Simulation summary

LAK run on Pd₃InSn₂ (P-6m2), at 3 GPa finished: density of states within about 0.2 eV of the Fermi energy = 0.415 states/eV per atom
DFT-PBEsol run on Ce₂IrGe (P2₁/m) finished: volume = 23 A^3/atom
DFT (LDA) run on MgCu₂SiS₂Se₂ (C2) finished: volume = 20 A^3/atom
r2SCAN+D3(BJ) run on Hf₂SSe₃ (Fmm2) finished: density of states within about 0.2 eV of the Fermi energy = 0.445 states/eV per atom
DFT-PBEsol run on ZrIrCo (Imma), -1% biaxial strain in the (010) plane finished: volume = 15 A^3/atom
DFT-HSE06 run on LaInWO6 (P312) finished: enthalpy of formation = -2.5 eV per atom
HSE06+D3(BJ) run on Nb2WS2Se4 (P3m1) (remark: doubtful: it includes the strain energy of another functional's geometry) finished: enthalpy of formation = -0.9 eV per atom
DFT-PBEsol run on Y₃As₂ (R-3m) finished: volume = 27 A^3/atom
SG4 run on zinc-blende InSb (F-43m), -1.6% biaxial strain in the (110) plane finished: volume = 34 A^3/atom; vs measured: unstrained InSb (F-43m): volume 34.12 Å³/atom (diffraction)
DFT-r2SCAN run on TaNiCo₂ (P4/mmm) finished: volume = 12 A^3/atom
DFT-PBEsol run on Ti₂Nb₃Ni₅ (P4/mmm) finished: volume = 14 A^3/atom
SCAN run on Rh2MnIn (P4/mmm) finished: magnetic moment per atom = 1.1 μ_B/atom
GFN1-xTB (tight binding) run on TiNbV₂N₄ (P4/mmm), -1% biaxial strain in the (110) plane finished: volume = 8 A^3/atom
DFT-HSE06 run on Na₃Ba₃P₂Bi (P-62m), at 3 GPa finished: CBM effective mass = 0.29 m_e
DFT-PBEsol run on fergusonite LaNbO₄ (C2/c), +1.5% shear strain between [100] and [010] (remark: doubtful) finished: CBM effective mass = 1.22 m_e
HSE06+D3 run on C₁₂H₁₂S₄ (C2/m), at 4.5 GPa finished: lattice parameter along the a axis = 12.48 angstrom, lattice parameter b = 6.304 angstrom, c-axis length = 6.617 angstrom, crystal density = 1.818 g/cm3, average nearest-neighbor distance = 1.219 angstrom, S-site bond distance averaged over the first neighbor shell = 1.694 angstrom
DFT-HSE06 run on Ga₂BiSb (Pmm2) (remark: doubtful: it includes the strain energy of another functional's geometry) finished: E_rel (reference: P-4m2 ordering, 17% unlike pairs) = 0.368 meV per atom
WC run on InGaAs2 (Cmmm) finished: reflectance R at λ = 589 nm = 71.76 %, n at 589 nm = 3.255, absorption index k at 589 nm = 5.291, n at 193 nm = 0.500, absorption index k at 193 nm = 2.334
optPBE-vdW run on Ca2Al3Ga5 (Amm2), +3% biaxial strain in the (010) plane (remark: doubtful) finished: strain energy E_s = 11.50 meV per atom
PET-OMAD-S+D3(BJ) (machine-learned potential) run on InSbSeTe₂ (R3m) finished: c44 = 21.83 GPa, ν (Hill average) = 0.325
r2SCAN+rVV10 run on CdMgSe₂ (Pmmn) finished: calculated E_gap = 0.7 eV
DFT-r2SCAN run on Mg₂MoO₅ (Cmcm), at 10 GPa finished: CBM effective mass = 1.30 m_e
DFT-PBEsol run on CaV₂O₆ (C2/m), -1.2% biaxial strain in the (001) plane finished: volume = 14 A^3/atom
DFT-r2SCAN run on Sr2TiPtO6 (P4/mbm) finished: E − E(I4/m ordering) = 14.94 meV per atom